First-principles data

| crystal | space group | system | measured | functional | remark | result |
|---|---|---|---|---|---|---|
| ordered Cd0.5Hg0.5S0.5Se0.5 | R3m, No. 160 | under an applied pressure of 1 GPa | - | GGA-PBE | without LO-TO splitting | highest optical phonon frequency at Γ 240 cm-1 |
| ordered Sn0.25Si0.75C | P-43m, No. 215 | under biaxial strain of -1% in the (111) plane | - | mBJ+SOC | - | calculated energy band gap 2.35 eV |
| GeSe2 | P-3m1 | - | - | vdW-DF-cx | - | density of states within about 0.2 eV of the Fermi energy 0.358 states/eV per atom |
| ordered Na0.5Li0.5FeP | P4mm, No. 99 | under biaxial strain of +1% in the (001) plane | - | GGA-PBEsol | - | calculated energy band gap 0.00 eV |
| NaFe2O3 | P-3m1, No. 164 | - | - | r²SCAN | not the ground state; doubtful | density of states within about 0.2 eV of the Fermi energy 0.330 states/eV per atom; spin polarisation near the Fermi level -100 % |
| ordered Mg0.5Zn0.5O | P3m1, No. 156 | - | - | GGA-PBEsol | - | V/N 11.9 Å3/atom |
| ordered WS1.5Se0.5 | - | atomically thin sheet, εyy = +1%, other strain components zero, y in-plane and ⊥ shortest lattice vector | - | GFN1-xTB (tight binding) | - | strain energy Es 1.052 meV per atom; in-plane uniaxial stress (+ tensile, − compressive) 1.105 N/m |
| CuZnPb2O6 | R3 | - | - | r²SCAN | doubtful | net magnetization 0.12 μ_B/atom |
| CoTiF6 | Fm-3m, No. 225 | under biaxial strain of -4.5% in the (001) plane | - | AM05 | not the ground state | density of states within about 0.2 eV of the Fermi energy 0.743 states/eV per atom; spin polarisation near the Fermi level -100 %; max. atomic spin moment ms 2.695 μ_B |
| L12 Ni3Fe | Pm-3m, No. 221 | under biaxial strain of +3% in the (001) plane, other dimensions fixed | - | GGA-PBEsol | - | average nearest-neighbor distance ⟨dNN⟩ 2.503 Å; shortest Ni–neighbor distance in the first coordination shell 2.503 Å; distance from Ni to its farthest first-shell neighbor 2.539 Å |
| MgZnSn4O10 | Amm2 | -1% biaxial strain in the (001) plane | - | rigid-ion Morse (force field) | - | V/N 12.8 Å3/atom |
| AlNbO4 | Pbcn | +1.2% biaxial strain in the (001) plane | - | r²SCAN | - | lattice parameter a 4.532 Å; b lattice parameter 11.43 Å; c-axis length 4.710 Å; calculated density 5.004 g/cm3; average nearest-neighbor distance ⟨dNN⟩ 1.886 Å; shortest Nb–neighbor distance in the first coordination shell 1.916 Å |
| InGa3N3As | Cm | - | - | GFN1-xTB (tight binding) | - | Hill shear modulus 33.44 GPa; Hill-averaged Young's modulus 87.87 GPa; ν (Hill average) 0.314; Vickers hardness (empirical model) 5.049 GPa; isotropic aggregate VP 4.649 km s⁻¹; S-wave velocity of the polycrystalline material 2.421 km s⁻¹ |
| Cs4PF | Pmn2_1, No. 31 | under biaxial strain of +4.5% in the (001) plane, other dimensions fixed | - | GGA-PBEsol | - | density of states within about 0.4 eV of the Fermi energy 0.333 states/eV per atom; strain energy Es 14.74 meV per atom; average in-plane normal stress (+ tensile, − compressive) 1.131 GPa |
| MoSTe | P3m1, No. 156 | under biaxial strain of +2.4% in the (0001) plane | - | PBE+D3(BJ) | - | density of states within about 0.4 eV of the Fermi energy 0.115 states/eV per atom; strain energy Es 14.20 meV per atom; average in-plane normal stress (+ tensile, − compressive) 4.629 GPa |
| Si7Ge4Sn3 | Cm | +2.4% biaxial strain in the (010) plane | - | GGA-PBE | - | strain energy Es 12.22 meV per atom; average in-plane normal stress (+ tensile, − compressive) 3.294 GPa |
| Fe5Co4Pt | P4/mmm | - | - | EAM (force field) | doubtful: it relaxed to a cell whose proportions differ from the given one's by over 8% | bulk modulus 204 GPa |
| Ca2TiNbO6 | P4/mmm | on the lattice of Pb2TiNbO6 | - | GGA-PBEsol | - | average nearest-neighbor distance ⟨dNN⟩ 2.121 Å; mean distance d_avg of the 12 nearest atoms from the Ca site 2.822 Å |
| MgHf | R-3m, No. 166 | - | - | r2SCAN+SOC | - | calculated energy band gap 0.00 eV |
| ZnCd5Te6 | P31m, No. 157 | - | - | GGA-PBE | doubtful: it includes the strain energy of another functional's geometry | formation energy from the elements -0.39 eV/atom |
| CdGe2Te3 | P-3m1 | - | - | r²SCAN | - | formation energy from the elements -0.13 eV/atom |
| Sr3ZrTi2O9 | Cmmm, No. 65 | under biaxial strain of -2.25% in the (001) plane, other dimensions fixed | - | rigid-ion Morse (force field) | - | strain energy Es 18.16 meV per atom; average in-plane normal stress (+ tensile, − compressive) -10.74 GPa |
| W2Re2SeTe7 | P3m1 | - | - | r2SCAN+rVV10 | - | density of states within about 0.4 eV of the Fermi energy 0.418 states/eV per atom |
| NiAgPt2 | P4/mmm, No. 123 | - | - | GGA-PBE | - | density of states within about 0.2 eV of the Fermi energy 0.988 states/eV per atom; avg. Fermi velocity vF 3.566 10⁵ m/s; spin polarisation near the Fermi level -27.13 %; max. atomic spin moment ms 0.679 μ_B; ħω_p (directional average) 5.918 eV; unscreened plasma energy in the basal plane 6.225 eV |
| FeSi-type CoSi | - | - | Debye temperature = 625 K (B20, from elastic constants) | GGA-PBE | - | isotropic aggregate VP 7.502 km s⁻¹; S-wave velocity of the polycrystalline material 4.180 km s⁻¹; Debye temperature from elastic constants 625.5 K |
| Sc2In3GaN6 | P4mm, No. 99 | - | - | SevenNet-0 (machine-learned potential) | - | formation energy from the elements -0.52 eV/atom |
| ordered Zr0.25Hf0.75N | R-3m, No. 166 | - | - | SevenNet-l3i5 (machine-learned potential) | - | formation energy from the elements -1.78 eV/atom |
| W | Im-3m | - | shear modulus = 161 GPa (bcc), Young's modulus = 410 GPa (bcc, 293 K), C11 = 501 GPa (cubic, single crystal, 293 K), C12 = 204.37 GPa (cubic, single crystal, 297 K) | r²SCAN | - | density of states within about 0.2 eV of the Fermi energy 0.392 states/eV per atom; avg. Fermi velocity vF 8.738 10⁵ m/s; Hill shear modulus 159.1 GPa; Hill-averaged Young's modulus 411.7 GPa; c11 570.5 GPa; c12 213.3 GPa |
| ZrWSiN | R3m | at 5 GPa | - | LDA | - | V/N 13.4 Å3/atom |
| LaAl2Ge2 | P-3m1, No. 164 | under biaxial strain of +1.5% in the (0001) plane | - | r²SCAN | - | density of states within about 0.2 eV of the Fermi energy 0.334 states/eV per atom; strain energy Es 3.741 meV per atom; average in-plane normal stress (+ tensile, − compressive) 1.653 GPa |
| rhombohedral BaTiO3 | - | [0001] axis strained uniaxially by -1.5% | unstrained BaTiO3 (P4mm): density = 6.017 g/cm³; unstrained BaTiO3 (R3m): a = 5.654, c = 6.954 Å (diffraction) | GGA-PBEsol | - | lattice parameter a 5.662 Å; c-axis length 6.837 Å; calculated density 6.121 g/cm3; average nearest-neighbor distance ⟨dNN⟩ 2.072 Å; shortest Ba–neighbor distance in the first coordination shell 2.756 Å; distance from Ba to its farthest first-shell neighbor 2.854 Å |
| Mo4AlC3 | P6_3/mmc, No. 194 | [11-20] axis strained uniaxially by +1.5% | - | GGA-PBEsol | - | V/N 11.9 Å3/atom |